Computed values

CoFe$_3$ in P4/mmm (double counting: fixed, kelvin: 600) was studied in PBEsol+DMFT at 600 K with a fixed double counting, where its proportion of states on the magnetic ions at the poorer edge of the DMFT band gap, defined as 0 if the gap is absent or set by a broad band equals 0.0 %. TcSrSbF in P4/nmm was studied in r2SCAN meta-GGA (remark: the magnetic order is undecided), where its maximum magnetic moment on an individual atom equals 1.08 μ_B, its μ_0M_s equals 0.14 T, its magnitude of the spin polarisation P at the Fermi energy equals 1 % and its ferromagnetic stabilization energy relative to the lowest competing magnetic order equals 0.0 meV per magnetic atom. PdMnGe in P$\bar{6}$2m was studied in r2SCAN meta-GGA, where its maximum magnetic moment on an individual atom equals 3.90 μ_B, its μ_0M_s equals 0.92 T, its magnitude of the spin polarisation P at the Fermi energy equals 1 % and its ferromagnetic stabilization energy relative to the lowest competing magnetic order equals 9 meV per magnetic atom. As measured, PdMnGe (P-62m) has a saturation moment per atom of 1.167 μB (powder, 6 K, saturation magnetization). Within r2SCAN meta-GGA, Gd$_3$Ca$_4$At$_{17}$ in P1 is found to have an average volume per atom of 50.3 Å³ per atom. ZrS2 in P-3m1 was studied in r²SCAN with spin-orbit coupling, where its E$_g$ (r2SCAN+SOC) equals 0.92 eV. Experimentally, it has a band gap of 1.82 eV. Within r2SCAN meta-GGA, Ga$_5$Au$_2$Ag$_3$O$_{10}$ in R3m is found to have an average volume per atom of 12.0 Å³ per atom. Within DD-r²SCANH, NaHSO$_4$ in P1 is found to have a minimum direct energy gap less the fundamental gap with the dielectric-dependent hybrid DD-r²SCANH of 0.42 eV. Within DFT (PBEsol), FeNaH$_3$ in Pm$\bar{3}$m is found to have a formation enthalpy of -0.01 eV atom⁻¹. O3-type CrKO$_2$ was studied in r2SCAN meta-GGA, where its calculated direct gap E$_g$^dir equals 3.00 eV. Within HSE06 hybrid DFT, CaLuO$_4$N in Cmm2 is found to have an average volume per atom of 14.4 Å³ per atom. LiCsSO$_4$ in F$\bar{4}$3m was studied in r²SCAN0, where its formation enthalpy equals -2.09 eV atom⁻¹. Within r²SCAN+rVV10, CuEuSeF in P4/nmm is found to have a formation enthalpy of -2.23 eV atom⁻¹.